Computed values

According to MACE-MPA-0 (machine-learned potential), TaNbO4 [Pmmm] (remark: without LO-TO splitting) has a maximum zone-center phonon frequency (no LO-TO splitting) of 624 cm-1.

According to PET-MAD-S 1.6 (machine-learned potential), Al2In5N7 [R-3m] (remark: without LO-TO splitting) has a maximum zone-center phonon frequency (no LO-TO splitting) of 642 cm-1.

According to r2SCAN, Al3GaSb2As2 [Pm] (under uniaxial strain of +2% in the [010] direction) (remark: without LO-TO splitting) has a maximum zone-center phonon frequency (no LO-TO splitting) of 353 cm-1.

According to PBE+D3(BJ), P-gold(I) bromide (ε_biax = -1.2% in the (001) plane) (remark: without LO-TO splitting) has a maximum zone-center phonon frequency (no LO-TO splitting) of 240 cm-1.

At the PBEsol level, Al2Co [P-3m1] (remark: without LO-TO splitting) shows a maximum zone-center phonon frequency (no LO-TO splitting) of 349 cm-1.

At the SevenNet-l3i5 (machine-learned potential) level, Na2TaNbO6 [P4/m] (remark: without LO-TO splitting) shows a maximum zone-center phonon frequency (no LO-TO splitting) of 850 cm-1.

At the PBEsol level, L12 Ru3Nb (under 10 GPa) (remark: without LO-TO splitting) shows a maximum zone-center phonon frequency (no LO-TO splitting) of 230 cm-1.

According to WC, InAlPAs [Pmm2] (remark: without LO-TO splitting) has a maximum zone-center phonon frequency (no LO-TO splitting) of 401 cm-1.

At the SevenNet-l3i5+D3(BJ) (machine-learned potential) level, Ta3Ba2NaO10 [P4/mmm] (remark: without LO-TO splitting) shows a maximum zone-center phonon frequency (no LO-TO splitting) of 914 cm-1.

According to PET-MAD-S 1.6 (machine-learned potential), Cd2Zn3S3Se2 [R3m] (remark: without LO-TO splitting) has a maximum zone-center phonon frequency (no LO-TO splitting) of 339 cm-1.

At the r2SCAN level, Mg2AsH [P4/mmm] (remark: without LO-TO splitting) shows a maximum zone-center phonon frequency (no LO-TO splitting) of 883 cm-1.

Experimentally, unstrained ZnS (F-43m) has a highest zone-centre phonon of 278 cm⁻¹ (at 16 K, by Raman scattering). At the LDA level, zinc-blende ZnS [F-43m] (ε_biax = -2.4% in the (001) plane) (remark: without LO-TO splitting) shows a maximum zone-center phonon frequency (no LO-TO splitting) of 311 cm-1.

According to SevenNet-l3i5 (machine-learned potential), Co2Pt3Si10 [I4/mmm] (remark: without LO-TO splitting) has a maximum zone-center phonon frequency (no LO-TO splitting) of 391 cm-1.

According to PBEsol, NaSi2N3 [Cmc21] (under uniaxial strain of -0.8% in the [010] direction) (remark: without LO-TO splitting) has a maximum zone-center phonon frequency (no LO-TO splitting) of 1100 cm-1.

At the PBE level, Pb2F2ClBr [P4mm] (under uniaxial strain of -3% in the [100] direction) (remark: without LO-TO splitting) shows a maximum zone-center phonon frequency (no LO-TO splitting) of 274 cm-1.

According to SevenNet-l3i5 (machine-learned potential), CaBaZr2O6 [Amm2] (remark: without LO-TO splitting) has a maximum zone-center phonon frequency (no LO-TO splitting) of 742 cm-1.

In experiments on NaBr (Fm-3m), the highest zone-centre phonon is 135 cm⁻¹ (film, far-infrared transmission). At the PBE+D3(BJ) level, rock-salt NaBr [Fm-3m] (+2.4% biaxial strain in the (001) plane, other dimensions held) (remark: without LO-TO splitting) shows a maximum zone-center phonon frequency (no LO-TO splitting) of 149 cm-1.

At the PBEsol level, AlScN2 [R3m] (+1.5% biaxial strain in (10-10), no Poisson relaxation) (remark: without LO-TO splitting) shows a maximum zone-center phonon frequency (no LO-TO splitting) of 656 cm-1.

According to Stillinger-Weber (force field), Hg2CdS3 [Cm] (remark: without LO-TO splitting) has a maximum zone-center phonon frequency (no LO-TO splitting) of 363 cm-1.

At the PBE level, NbInC2 [P63mc] (remark: without LO-TO splitting) shows a maximum zone-center phonon frequency (no LO-TO splitting) of 817 cm-1.

When unstrained NaAlH4 (I41/a) is measured, the highest zone-centre phonon is 1762 cm⁻¹ (Raman). According to PBE, NaAlH4 [I41/a] (-3% biaxial strain in the (001) plane) (remark: without LO-TO splitting) has a maximum zone-center phonon frequency (no LO-TO splitting) of 1777 cm-1.

At the PET-OMat-S (machine-learned potential) level, Cd2Mg2STe3 [Pmm2] (remark: without LO-TO splitting) shows a maximum zone-center phonon frequency (no LO-TO splitting) of 314 cm-1.

At the PBEsol level, ZnAg2Ni [P4/mmm] (remark: without LO-TO splitting) shows a maximum zone-center phonon frequency (no LO-TO splitting) of 215 cm-1.

At the SevenNet-0 (machine-learned potential) level, NbRb2PAs [Immm] (remark: without LO-TO splitting) shows a maximum zone-center phonon frequency (no LO-TO splitting) of 199 cm-1.